Computed values

crystal	symmetry	functional	compression modulus [GPa]	lab value
InSn3Sb	C2/m	r2SCAN+rVV10	43	-
HfN	R-3m	PBEsol	280	HfN (Fm-3m): bulk modulus 260 GPa
PbSn3Se4	Pm-3m	r2SCAN+rVV10	55	-
Na4Mn3SiO7	P3	r2SCAN+U	47	-
cubic technetium manganese carbide Tc$_3$Mn$_2$C	P4$_1$32	r²SCAN	231	-
orthorhombic strontium calcium tantalum oxide SrCaTa$_2$O$_6$	Pmc2$_1$	r²SCAN	181	-
cubic cesium rubidium protactinium telluride CsRbPa$_2$Te$_6$	Fm$\bar{3}$m	r²SCAN	42	-
trigonal sodium lithium magnesium sulfide NaLiMgS$_2$	P3m1	r2SCAN+rVV10	41	-
tetragonal magnesium mercury zinc telluride MgHgZn$_2$Te$_4$	I$\bar{4}$	r2SCAN+rVV10	46	-
Cu3(PO4)2	P-1	r2SCAN+rVV10	91	-
cubic lanthanum molybdenum oxide La$_4$Mo$_6$O$_{19}$	I23	r²SCAN	107	-
orthorhombic niobium manganese gallium carbide Nb$_2$Mn$_4$Ga$_3$C$_3$	Cmcm	r²SCAN	136	-
Li4Ba2Fe2Al2As5P	Pmm2	r²SCAN	54	-
cubic intermetallic LiCdIn$_3$Bi$_4$	P$\bar{4}$3m	r2SCAN+rVV10	38	-
monoclinic Cu$_3$Mn$_2$SbO$_6$	C2/m	r2SCAN+U	126	-
rhombohedral Bi$_2$Sb$_2$Se$_3$	R$\bar{3}$m	r2SCAN+D4	30	-